GGA-PBEsol gives A15 SnMo₃ [Pm3̄n, No. 223] (under biaxial strain of -3% in the (001) plane) (remark: without LO-TO splitting) an ω_max(Γ) of 278 cm^-1.
DFT-LDA gives RhNaRb₂I₄Br₂ [C2/m, No. 12] a formation enthalpy of -1.33 eV per atom.
HSE06+D3(BJ) predicts that V₂S [P4/nmm, No. 129] has a cell volume per atom of 12.6 A^3/atom.
r2SCAN meta-GGA predicts that AlAg₂Sr₂ [Immm, No. 71] has a lattice parameter along the a axis of 4.619 Å, a lattice constant b of 6.018 Å, a lattice parameter c of 9.771 Å, a crystallographic density Dx of 5.110 g/cm^3 and a mean NN distance of 2.986 Å.
r2SCAN+D3(BJ) predicts that La3LuAg4O4 [I4mm] has a calculated VBM–CBM gap of 0.00 eV.
HSE06 hybrid DFT predicts that Ag2ZnSnS3Se [Cm] has a calculated VBM–CBM gap of 1.16 eV.
HSE06 hybrid DFT gives MgZn3Ge4As8 [P1] (on the lattice of MgZn3Si4As8) a calculated VBM–CBM gap of 1.29 eV.
GGA-PBEsol gives NbRu2 [Fd-3m] (remark: without LO-TO splitting) an ω_max(Γ) of 305 cm^-1.
GGA-PBEsol gives AlCuMg [I4mm, No. 107] a formation enthalpy of -0.09 eV per atom.
SevenNet-l3i5 (machine-learned potential) gives RbAgF2 [R-3m] (remark: without LO-TO splitting) an ω_max(Γ) of 458 cm^-1.
PBEsol+SOC predicts that Lu₄P₃Sb [Cmmm, No. 65] has a density of states within about 0.2 eV of the Fermi energy of 0.135 states/eV per atom.
PET-OMAD-S (machine-learned potential) predicts that NbV3C4 [Pm-3m] has a B0 of 298 GPa.
r2SCAN meta-GGA predicts that MoTaSe₂Te₂ [P3m1, No. 156] (under biaxial strain of +0.8% in the (0001) plane) has a density of states within about 0.2 eV of the Fermi energy of 0.476 states/eV per atom.
BLYP predicts that Pb2SnS3 [Immm] (+1.5% biaxial strain in the (010) plane) has a cell volume per atom of 28.9 A^3/atom.
GGA-PBEsol predicts that Ga₂In₃Sc₃N₈ [P2/m, No. 10] has an isotropic shear modulus μ (Hill approximation) of 102.8 GPa, a VRH Young's modulus of 263.1 GPa, a Poisson's ratio (Hill) of 0.280, a polycrystalline longitudinal elastic wave velocity vl of 7.069 km s⁻¹ and a polycrystalline transverse sound velocity of 3.910 km s⁻¹.
SevenNet-l3i5 (machine-learned potential) gives CuRbSe [P6̄m2, No. 187] (remark: without LO-TO splitting) an ω_max(Γ) of 164 cm^-1.
r2SCAN meta-GGA gives AlRbCs₂Cl₆ [Fm3̄m, No. 225] (remark: without LO-TO splitting) an ω_max(Γ) of 340 cm^-1.
r2SCAN meta-GGA gives ZnMg₆O₇ [I4/mmm, No. 139] (under biaxial strain of +1.6% in the (110) plane) a direction-averaged lattice contribution to the thermal conductivity at room temperature of 18.40 W m-1 K-1, a phonon thermal conductivity κph in the plane normal to c at room temperature of 21.92 W m-1 K-1 and a κl,avg (300 K, no isotope scattering) of 19.22 W m-1 K-1.
GGA-PBEsol predicts that MgCd2Hg2O5 [P1] has an isotropic shear modulus μ (Hill approximation) of 13.29 GPa, a VRH Young's modulus of 38.21 GPa, a highest zone-center phonon frequency of the computed cell of 507.7 cm^-1, a Poisson's ratio (Hill) of 0.438, a polycrystalline longitudinal elastic wave velocity vl of 3.932 km s⁻¹ and a polycrystalline transverse sound velocity of 1.310 km s⁻¹.
GLLB-SC gives Sr₃CaS₄ [P4/mmm, No. 123] (remark: doubtful) an electron effective mass of 0.46 m_e.
In experiments on unstrained FeSe2 (Pnnm), the volume is 16.58 Å³/atom (diffraction). r2SCAN meta-GGA gives marcasite-type iron diselenide (under biaxial strain of +1% in the (010) plane) a cell volume per atom of 16.7 A^3/atom.
GGA-PBEsol predicts that Ta₈SiGe₃ [P422, No. 89] has a formation enthalpy of -0.40 eV per atom.
HSE06 hybrid DFT gives Ag₃Pt₄ [I4/mmm, No. 139] a formation enthalpy of -0.02 eV per atom.
HISS predicts that Sn₁₆Sr₅Ba₃ [Pm, No. 6] (remark: doubtful: the gap is so narrow that the bands may be crossed or inverted) has a calculated smallest direct gap of 0.406 eV.
optB88-vdW gives Ta₄Zr₄Se₃S [I4mm, No. 107] (lattice parameters set to Ti₄Ta₄Se₃S values) a density of states within about 0.4 eV of the Fermi energy of 0.488 states/eV per atom.
HSE06 hybrid DFT gives SnHf₂Sb₃ [P4̄m2, No. 115] (remark: without LO-TO splitting) an ω_max(Γ) of 200 cm^-1.
optB86b-vdW gives ZnGa₂GeO₆ [R3, No. 146] an electron effective mass of 0.22 m_e.
rSCAN predicts that Zr₃HfO [Pm3̄m, No. 221] has a density of states within about 0.2 eV of the Fermi energy of 0.705 states/eV per atom.
GGA-PBEsol gives In₂Hf [P4/mmm, No. 123] a cell volume per atom of 22.8 A^3/atom.
rVV10+U+SOC predicts that SnCeO₄ [P4/mmm, No. 123] (under biaxial strain of -1.5% in the (001) plane) has a strain energy per atom of 7.366 meV/atom and a ⟨σ∥⟩ (tension positive) of -6.259 GPa.
In the lab, Ga0.75In0.25Sb (alloy, F-43m) shows a band gap of 0.5 eV (polycrystal, 300 K, electrical and optical). HSE06 hybrid DFT predicts that Ga₃InSb₄ [P4̄m2, No. 115] has a calculated smallest direct gap of 0.534 eV.
r2SCAN meta-GGA predicts that Be₂SrPAs [I4mm, No. 107] (remark: without LO-TO splitting) has an ω_max(Γ) of 558 cm^-1.